Computed values

Crystal & Space group & System & Functional & Remark & E_vac − E_CBM [eV] & measured \\
\hline
(110) cubic AlN surface & F-43m & 6.2 Å film & DFT (PBEsol) & - & 3.3 & AlN (P63mc): electron affinity 1.9 eV \\
(11-20) trigonal ordered Cd0.5Hg0.5S0.5Te0.5 surface & P3m1 & 8.7 Å film & PW91 & - & 4.1 & - \\
monoclinic ordered In0.75Ga0.25Se0.75S0.25 & Cm & isolated sheet, 2 layers & r²SCAN+D4 & doubtful & 4.4 & - \\
(0001) rhombohedral AuCu3O2 surface & R-3m & 5.8 Å film & DFT (PBEsol) & - & 5.1 & - \\
(100) orthorhombic ordered Si0.5Ge0.5 surface & Pnma & 13.1 Å film, hydrogen-capped & HSE06 hybrid DFT & - & 3.5 & - \\
(010) monoclinic LaYO3 surface & P2_1/m & 5.7 Å film & DFT (PBE) & - & 1.4 & - \\
(010) marcasite-type FeSe2 surface & Pnnm & 14.5 Å film & DFT (PBEsol) & doubtful & 5.0 & - \\
monoclinic BiSbTe3 & P2/m & isolated sheet, 2 layers & HSE06@PBE & - & 4.2 & - \\
(100) monoclinic Ga2O3 surface & - & 6.1 Å film & PBE+D3 & - & 5.0 & electron affinity 4 eV (single crystal, (100) face, photoemission spectroscopy) \\
ordered In0.25Ga0.75Te0.5Se0.25S0.25 & - & isolated sheet & r2SCAN meta-GGA & doubtful & 4.0 & - \\
alpha-SnS & Pnma & isolated sheet, 3 layers & r²SCAN+rVV10 & - & 3.4 & SnS (Pnma): electron affinity 3.65 eV (single crystal, 300 K, XPS and IPES) \\
monoclinic In4Ga2Se5S & Cm & isolated sheet, 1 layer & DFT-LDA & doubtful & 4.6 & - \\
tetragonal YOI & P4/nmm & isolated sheet, 2 layers & PBE0@PBE & - & 2.0 & - \\
GeSnO4 & Cmmm & (100) surface, 9.8 Å film & HSE06@PBE & - & 7.2 & - \\
(100) beta-BaZn2P2 surface & - & 7.9 Å film & optB86b-vdW & - & 3.6 & - \\
(100) TiO2-B surface & - & 11.7 Å film & DFT (PBEsol) & - & 4.7 & TiO2 (phase not stated): electron affinity 4.1 eV \\